Computed values

HSE06 run on antiperovskite Sc₃InN finished: average DOS within approximately ±0.2 eV of the Fermi level = 0.402 states/eV per atom, G_VRH = 92.40 GPa, aggregate Young's modulus Y (VRH) = 218.6 GPa, elastic constant C11 = 230.1 GPa, elastic constant C12 = 57.09 GPa, elastic constant C44 = 96.55 GPa
SCAN run on titanium monocarbide (space group #187) finished: average DOS within approximately ±0.2 eV of the Fermi level = 0.179 states/eV per atom, average electron speed at the Fermi level = 2.494 10⁵ m/s
rVV10 run on Cu₂MnGeS₄ (space group #121) finished: average DOS within approximately ±0.2 eV of the Fermi level = 0.130 states/eV per atom, spin polarization P close to the Fermi level = 20.69 %, largest local spin magnetic moment μ_spin = 4.090 Bohr magnetons [measured: Cu2MnGeS4 (Pmn21): ordered moment 4.3 μB (for Mn, neutron diffraction)]
HSE06 run on ScRh₅Sb (space group #123), using the ScPd₅Sb cell parameters finished: average DOS within approximately ±0.2 eV of the Fermi level = 0.630 states/eV per atom
SCAN+rVV10 run on Mg₆Ir₂Ag (space group #164) finished: average DOS within approximately ±0.2 eV of the Fermi level = 0.398 states/eV per atom
LDA run on A7 phosphorus (space group #166), (0001)-plane biaxial strain: -3% finished: average DOS within approximately ±0.2 eV of the Fermi level = 0.210 states/eV per atom, average electron speed at the Fermi level = 7.461 10⁵ m/s
PBEsol run on PtTi4Al5 (space group P4/m) finished: average DOS within approximately ±0.2 eV of the Fermi level = 0.604 states/eV per atom
r2SCAN run on Au₆In (space group #148) finished: average DOS within approximately ±0.2 eV of the Fermi level = 0.302 states/eV per atom
r2SCAN run on Ta5Ru (space group Cmmm), +3% shear strain between [010] and [100] finished: average DOS within approximately ±0.2 eV of the Fermi level = 0.726 states/eV per atom, E_strained − E_unstrained = 2.945 meV atom⁻¹, shear stress σ_s = 1.982 GPa
r2SCAN run on CaPdAu (space group #74) finished: average DOS within approximately ±0.2 eV of the Fermi level = 0.284 states/eV per atom
PBEsol run on ordered Y₂Si₀.₅Ge₀.₅S (space group #65) finished: average DOS within approximately ±0.2 eV of the Fermi level = 0.188 states/eV per atom
LDA run on AlHBrI (space group P-3m1) finished: average DOS within approximately ±0.2 eV of the Fermi level = 0.228 states/eV per atom
PBEsol run on CaFeIrGe2 (space group I-4m2), +0.75% biaxial strain in the (100) plane finished: average DOS within approximately ±0.2 eV of the Fermi level = 0.725 states/eV per atom, spin polarization P close to the Fermi level = -54.09 %, largest local spin magnetic moment μ_spin = 0.941 Bohr magnetons, E_strained − E_unstrained = 1.236 meV atom⁻¹, average in-plane stress (tensile positive) = 1.512 GPa
LDA run on TaNb₆Au (space group #38) finished: average DOS within approximately ±0.2 eV of the Fermi level = 0.847 states/eV per atom
HSE06 run on rock-salt uranium arsenide finished: average DOS within approximately ±0.2 eV of the Fermi level = 0.437 states/eV per atom, spin polarization P close to the Fermi level = 68.70 %, largest local spin magnetic moment μ_spin = 2.610 Bohr magnetons [measured: ordered moment 2.2 μB (for U)]
LDA run on Y₃O₂ (space group #166), using the Y₃N₂ cell parameters (remark: doubtful: the average over energy may be far from the value at the Fermi level itself, and can even change the other way) finished: average DOS within approximately ±0.2 eV of the Fermi level = 0.856 states/eV per atom
PBEsol run on Mg₂InN (space group #166) finished: average DOS within approximately ±0.2 eV of the Fermi level = 0.237 states/eV per atom, average electron speed at the Fermi level = 6.635 10⁵ m/s
vdW-DF-cx run on Tl2CuCl2Br2 (space group I4/mmm), +2% biaxial strain in the (110) plane, other dimensions held finished: average DOS within approximately ±0.2 eV of the Fermi level = 0.515 states/eV per atom
WC run on AuPbBi (space group F-43m) finished: average DOS within approximately ±0.2 eV of the Fermi level = 0.403 states/eV per atom
AM05 run on Fe2TeSeS2 (space group Pm) finished: average DOS within approximately ±0.2 eV of the Fermi level = 0.286 states/eV per atom
LDA run on TaCoNi₂Al₄ (space group #123) finished: average DOS within approximately ±0.2 eV of the Fermi level = 0.498 states/eV per atom, spin polarization P close to the Fermi level = 2.33 %, largest local spin magnetic moment μ_spin = 0.469 Bohr magnetons
r2SCAN+rVV10 run on VMoSi₃C₅ (space group #156) finished: average DOS within approximately ±0.2 eV of the Fermi level = 0.276 states/eV per atom
r2SCAN run on ZrNb₂MoC₄ (space group #166) finished: average DOS within approximately ±0.2 eV of the Fermi level = 0.354 states/eV per atom
HSE06 run on KAl6 (space group Pm-3m) finished: average DOS within approximately ±0.2 eV of the Fermi level = 0.431 states/eV per atom
MS1 run on Ni₆AlSe₂ (space group #107) (remark: doubtful: the average over energy may be far from the value at the Fermi level itself, and can even change the other way) finished: average DOS within approximately ±0.2 eV of the Fermi level = 0.586 states/eV per atom
r2SCAN run on Ta₃B₂ (space group #127), +1.5% strain along the [100] axis, no transverse cell relaxation finished: average DOS within approximately ±0.2 eV of the Fermi level = 0.245 states/eV per atom, E_strained − E_unstrained = 4.686 meV atom⁻¹, applied uniaxial stress (σ > 0 for tension) = 7.948 GPa
HSE06 run on Co₂Sb₃ (space group #167) finished: average DOS within approximately ±0.2 eV of the Fermi level = 0.481 states/eV per atom
LAK run on MgLa₂TaO₆ (space group #148) (remark: doubtful: a missing or small moment may come from starting with too little spin, or none) finished: average DOS within approximately ±0.2 eV of the Fermi level = 0.405 states/eV per atom
r2SCAN-L run on SrNiRuGe₂ (space group #119) finished: average DOS within approximately ±0.2 eV of the Fermi level = 0.359 states/eV per atom
vdW-DF-cx run on RuNi₂Cu₂Al₅ (space group #99) finished: average DOS within approximately ±0.2 eV of the Fermi level = 0.279 states/eV per atom
optPBE-vdW run on CoNiSn₆ (space group #148) finished: average DOS within approximately ±0.2 eV of the Fermi level = 0.662 states/eV per atom
MVS run on Mn₂CoMg (space group #216) (remark: not the ground state) finished: average DOS within approximately ±0.2 eV of the Fermi level = 0.953 states/eV per atom, average electron speed at the Fermi level = 2.536 10⁵ m/s, spin polarization P close to the Fermi level = -66.68 %, largest local spin magnetic moment μ_spin = 3.581 Bohr magnetons